{"formula": "orthorhombic RuRhPtAl₃", "sg": "No. 38", "case": "-3% biaxial strain parallel to (001)", "xc": "HSE12", "electronic DOS in a window of about ±0.2 eV centered on the Fermi energy [states/eV per atom]": 0.138, "strain energy [meV/atom]": 34.20, "mean in-plane normal stress in the tension-positive convention [GPa]": -14.23}
{"formula": "Cd3Zn2STe4", "sg": "Cm", "case": "-2.4% biaxial strain in the (010) plane", "xc": "HSE06", "theoretical E_g^dir [eV]": 1.713, "strain energy [meV/atom]": 9.091, "mean in-plane normal stress in the tension-positive convention [GPa]": -1.997}
{"formula": "orthorhombic ordered Cs₀.₆Li₀.₄I", "sg": "No. 44", "xc": "HSE06", "theoretical band gap [eV]": 4.79}
{"formula": "orthorhombic Pb₃Si₃Ge₂", "sg": "No. 25", "xc": "optB88-vdW", "volume per atom [Å³/atom]": 29.1}
{"formula": "tetragonal MoPt₃Al₂", "sg": "No. 123", "xc": "HSE06", "volume per atom [Å³/atom]": 14.5}
{"formula": "cubic AlTe", "sg": "No. 225", "xc": "RPA@r2SCAN", "E_f [eV atom⁻¹]": -0.31}
{"formula": "BaLaGa2O6", "sg": "Fm-3m", "xc": "LDA", "electronic DOS in a window of about ±0.2 eV centered on the Fermi energy [states/eV per atom]": 0.876}
{"formula": "orthorhombic CsNiH", "sg": "No. 63", "xc": "r2SCAN", "remark": "without LO-TO splitting", "maximum zone-center phonon frequency (no LO-TO splitting) [cm^-1]": 1495}
{"formula": "cubic BaF2", "sg": "Fm-3m", "case": "+1.6% biaxial strain in the (110) plane, other dimensions held", "xc": "PBEsol", "remark": "without LO-TO splitting", "maximum zone-center phonon frequency (no LO-TO splitting) [cm^-1]": 232, "measured": "unstrained BaF2 (fluorite, Fm-3m): highest zone-centre phonon = 240.9 cm⁻¹ (single crystal, 300 K, Raman spectroscopy)"}
{"formula": "Mn2FeAl3", "sg": "P4/mmm", "case": "+2.25% shear strain between [001] and [110]", "xc": "PBEsol", "average nearest-neighbor distance [Å]": 2.461, "shortest Al–neighbor distance in the first coordination shell [Å]": 2.409, "maximum first-shell bond length around aluminum [Å]": 3.168}
{"formula": "Ta3TiSi8", "sg": "C222", "xc": "MACE-MPA-0 (machine-learned potential)", "E_f [eV atom⁻¹]": -0.49}
{"formula": "Cs2PdF3Cl", "sg": "Amm2", "xc": "PBEsol", "Debye temperature from elastic constants [K]": 159.0}